Calculated properties

crystal & symmetry & case & measured & theory & remark & result \\
\hline
ZrS2 & #166 & - & ZrS2 (P-3m1): highest zone-centre phonon = 335 cm⁻¹ (Raman at room temperature) & PET-OMAD-S+D3(BJ) (machine-learned potential) & without LO-TO splitting & maximum zone-center phonon frequency (no LO-TO splitting) 354 cm^-1 \\
TlPF6 & R-3m & - & - & DFT (PBEsol) & without LO-TO splitting & maximum zone-center phonon frequency (no LO-TO splitting) 781 cm^-1 \\
β-Mg2V2O7 & - & biaxially strained by -1% in the (010) plane & - & DFT (PBEsol) & - & lowest optical phonon frequency at Γ (imaginary shown as negative) 69.02 cm^-1; mean electronic dielectric constant ε∞ 4.072; isotropically averaged refractive index n(λ → ∞) 2.018 \\
N3SO2F & #9 & under 0.5 GPa pressure & - & rVV10 & - & lowest optical phonon frequency at Γ (imaginary shown as negative) 52.92 cm^-1 \\
CaSiPAs & #24 & - & - & HSE06 hybrid DFT & - & calculated minimum direct energy gap 2.178 eV \\
CdAlSbS & R3m & - & - & DD-RSH-CAM & - & calculated minimum direct energy gap 1.205 eV \\
BaCaPdCd & #160 & - & - & r2SCAN meta-GGA & - & formation enthalpy -0.42 eV per atom \\
CaAu2AgZn2 & #164 & - & - & SevenNet-l3i5 (machine-learned potential) & without LO-TO splitting & maximum zone-center phonon frequency (no LO-TO splitting) 179 cm^-1 \\